Simulation summary

tin monocarbide in P6$_{3}$mc, -0.8% [1-100] uniaxial strain; DFT-PBE; mean atomic volume: 16.4 A^3/atom
Nb$_{3}$WC$_{2}$ in Cm, +1% [001] uniaxial strain; DFT-r2SCAN; mean atomic volume: 13.7 A^3/atom
delta-niobium(III) nitride, lattice parameters set to HfN values; DFT-PBE; DOS within ~0.2 eV of E$_{F}$: 0.518 states/eV per atom; mean Fermi velocity ⟨v$_{F}$⟩: 7.844 10⁵ m/s; shear modulus (VRH average): 95.95 GPa; VRH Young's modulus: 250.7 GPa; elastic stiffness constant C$_{11}$: 430.9 GPa; elastic stiffness constant C$_{12}$: 108.2 GPa; vs lab value: unstrained NbN (Fm-3m): shear modulus 165 GPa (Voigt average of elastic constants measured by neutron scattering), Young's modulus 400 GPa (sound velocity), C11 608 GPa (295 K, neutron scattering), C12 134 GPa (295 K, neutron scattering)
hexagonal-diamond Ge in P63/mmc; GFN1-xTB (tight binding); mean atomic volume: 24.3 A^3/atom; vs lab value: Ge (Fd-3m): volume 22.64 Å³/atom (298 K, diffraction)
CoFePBr, nanosheet, lattice parameters set to MnFePBr values; DFT-PBEsol (remark: doubtful); work function Φ: 5.47 eV
YLuF6 in P2/m; optB88-vdW; heat of formation: -4.34 eV/atom
PdCo$_{2}$Ni in P4/mmm; DFT-r2SCAN (remark: doubtful: it includes the strain energy of another functional's geometry); heat of formation: 0.06 eV/atom
LaYRu$_{4}$Sb$_{4}$ in C2/m; MACE-MPA-0 (machine-learned potential) (remark: without LO-TO splitting); highest optical phonon frequency at Γ: 232 cm^-1
LaAgO2 in R-3m; PET-OMAD-S (machine-learned potential); mean atomic volume: 18.9 A^3/atom
Zr$_{2}$GeSiO$_{8}$ in I-4; DFT-PBE (remark: doubtful); directionally averaged hole effective mass (harmonic mean): 1.570 mₑ
CdZn2SeTe2 in Cm; r2SCAN+rVV10; m$_{e}$*: 0.10 mₑ
ScLaBiFeO6 in R3; DFT-PBEsol; cell length a: 5.657 angstrom; cell parameter along the c axis: 13.83 angstrom; D$_{calc}$: 7.078 g cm⁻³; mean NN distance: 2.073 angstrom; shortest O–neighbor distance in the first coordination shell: 1.943 angstrom; maximum distance from O to its first-shell neighbors: 2.382 angstrom
Fe$_{3}$C$_{2}$ in Pnma; MACE-MPA-0 (machine-learned potential); heat of formation: 0.15 eV/atom
MgZnO2 in P-3m1, +1.2% uniaxial strain along [11-20]; HSE06@PBE; computed E$_{g}$ (direct): 3.730 eV; vs lab value: MgZnO2 (alloy, P63mc): band gap 4.5 eV (film)
Ca$_{3}$In in Fm-3m; SCAN; DOS within ~0.2 eV of E$_{F}$: 0.685 states/eV per atom; mean Fermi velocity ⟨v$_{F}$⟩: 4.273 10⁵ m/s
Zn$_{2}$SSe in P6$_{3}$mc, +2% (0001) biaxial strain; DFT-PBE; elastic strain energy: 6.510 meV atom⁻¹; average in-plane stress (tensile positive): 2.442 GPa
bismuth manganese trioxide in R3; DFT-PBEsol (remark: not the ground state; doubtful); maximum spin magnetic moment on a single atom: 3.689 Bohr magnetons; vs lab value: BiMnO3 (monoclinic perovskite, C2): ordered moment 3.2 μB (for Mn, 20 K, neutron powder diffraction)
L12 Pt$_{3}$Fe; r2SCAN+rVV10; DOS within ~0.2 eV of E$_{F}$: 0.737 states/eV per atom; mean Fermi velocity ⟨v$_{F}$⟩: 4.338 10⁵ m/s; spin polarization near E$_{F}$: -23.86 %; maximum spin magnetic moment on a single atom: 3.480 Bohr magnetons; vs lab value: ordered moment 3.3 μB (for Fe)
Si$_{6}$GeSn$_{5}$ in P3m1; PET-OMat-S+D3(BJ) (machine-learned potential); shear modulus (VRH average): 34.36 GPa; VRH Young's modulus: 83.03 GPa; elastic stiffness constant C$_{11}$: 94.52 GPa; elastic stiffness constant C$_{12}$: 26.37 GPa; elastic stiffness constant C$_{13}$: 15.20 GPa; elastic stiffness constant C$_{33}$: 125.7 GPa
InGaSe2, sheet, on the lattice of InGaS2; DFT-r2SCAN; computed E$_{g}$ (direct): 2.141 eV
Cd2HgS2Te in P3m1; DFT-PBE; shear modulus (VRH average): 13.75 GPa; VRH Young's modulus: 37.41 GPa; elastic stiffness constant C$_{11}$: 67.47 GPa; elastic stiffness constant C$_{12}$: 34.88 GPa; elastic stiffness constant C$_{13}$: 30.55 GPa; elastic stiffness constant C$_{33}$: 74.61 GPa
Mg3Cu3As4 in P-43m; DFT-PBE; heat of formation: -0.16 eV/atom
Zn2InAl3O8 in R-3m; DFT-r2SCAN; m$_{e}$*: 0.33 mₑ
W$_{3}$Mo$_{2}$Si$_{10}$ in Fmmm; CHGNet 0.3.0 (machine-learned potential); mean atomic volume: 13.6 A^3/atom
cubic barium metastannate in Pm-3m; DFT-PBE; mean atomic volume: 14.8 A^3/atom; vs lab value: volume 13.87 Å³/atom (diffraction)
alpha-germanium(II) telluride, +0.75% (0001) biaxial strain; DFT (LDA); computed E$_{g}$ (direct): 0.449 eV
AlTaS4 in Cmmm, +1% uniaxial strain along [100]; DFT-PBEsol; DOS within ~0.2 eV of E$_{F}$: 0.163 states/eV per atom; elastic strain energy: 1.353 meV atom⁻¹; σ (uniaxial, tension positive): 2.410 GPa
W5S6Se4 in Cm, -0.8% biaxial strain in the (001) plane; r2SCAN+D3(BJ); directionally averaged hole effective mass (harmonic mean): 0.716 mₑ; elastic strain energy: 1.101 meV atom⁻¹; average in-plane stress (tensile positive): -1.120 GPa
rock salt tantalum(IV) carbide; PW91; heat of formation: -0.71 eV/atom; vs lab value: formation enthalpy -143.6 kJ/mol (298 K)
CdSnSi$_{2}$O$_{7}$ in C2; DFT-PBE; heat of formation: -2.17 eV/atom
Cd$_{2}$SSe in P3m1; Stillinger-Weber (force field) (remark: without LO-TO splitting); highest optical phonon frequency at Γ: 363 cm^-1
BaMn2Sb2 in I4/mmm; DFT-PBEsol (remark: not the ground state); DOS within ~0.2 eV of E$_{F}$: 0.878 states/eV per atom; spin polarization near E$_{F}$: -41.48 %; maximum spin magnetic moment on a single atom: 3.381 Bohr magnetons; vs lab value: ordered moment 3.83 μB (for Mn, at 6 K, by neutron diffraction, on a single crystal)